When BaSr$_2$Zr$_3$O$_9$ (P4/mmm) is calculated with DFT (LDA), the calculated energy band gap is 3.2 eV.

We ran PBE+D4 on AuAlF$_4$ (Cmmm) and found that its m$_e$* is 0.80 m0.

When B32 LiAl is calculated with DFT-PBEsol (remark: without LO-TO splitting), the top zone-centre optical mode is 368 1/cm.

When half-Heusler LiInSn (F-43m) is calculated with DFT-PBEsol (remark: doubtful), the N(E) within ~0.2 eV of E$_F$ is 0.065 states/eV per atom.

We ran DFT-r2SCAN on Ga$_3$P$_2$As (P3m1) and found that its cell volume per atom is 21 Å3/atom.

When In2ZnF4 (I4/mmm) is calculated with DFT-PBEsol, the formation energy from the elements is -1.8 eV atom⁻¹.

We ran r²SCAN+D3(BJ) on Cu$_2$AuIn (F$\bar{4}$3m) (at 8 gigapascals) and found that its calculated energy band gap is 0.0 eV.

When ordered SnS0.25Se0.25Te0.5 (Pm, #6) (+1.6% biaxial strain in the (001) plane, other dimensions held) is calculated with DFT-r2SCAN, the mean nearest-neighbor separation is 2.777 angstrom, the shortest Te–X distance (X in the first shell) is 2.967 angstrom and the longest Te–X distance (X = first-shell neighbor) is 3.574 angstrom.

We ran r²SCAN+D3(BJ) on 1T-PtSe$_2$ (remark: doubtful: it relaxed to a cell whose proportions differ from the given one's by over 8%) and found that its cell volume per atom is 21 Å3/atom. As measured, it has a volume of 20.18 Å³/atom (diffraction).

We ran AM05 on Hg$_2$MgTe$_3$ (P3m1) (remark: without LO-TO splitting) and found that its top zone-centre optical mode is 245 1/cm.

When SrMg$_4$Al (P$\bar{6}$m2) is calculated with SevenNet-l3i5 (machine-learned potential), the cell volume per atom is 27 Å3/atom.

When ZrTaVSi$_6$ (P2) is calculated with PET-MAD-S 1.6 (machine-learned potential), the cell volume per atom is 14 Å3/atom.

When MgZn$_5$O$_6$ (P31m) ((0001) in-plane biaxial strain of -2.25%, no out-of-plane cell relaxation) is calculated with rigid-ion Morse (force field), the E$_{strain}$ is 13.43 meV atom⁻¹ and the average in-plane stress (tensile positive) is -8.609 GPa.

We ran PBE+D3(BJ) on Ag$_2$GeO$_3$ (Pmmn) (remark: doubtful) and found that its N(E) within ~0.4 eV of E$_F$ is 0.103 states/eV per atom.

When a freestanding sheet of Al$_2$PbGeI$_2$ is calculated with HSEsol (remark: doubtful), the work function φ is 4.0 eV.

When TaCoAl$_2$ (P4/mmm) is calculated with DFT-PBE, the N(E) within ~0.2 eV of E$_F$ is 0.675 states/eV per atom and the average Fermi velocity is 3.810 10⁵ m/s.